alpha-quartz O2Si / HSE03 / theoretical minimum direct energy gap 7.529 eV; vs experiment: O2Si (P42/mnm): optical gap = 8.75 eV (single crystal, 290 K, optical absorption threshold)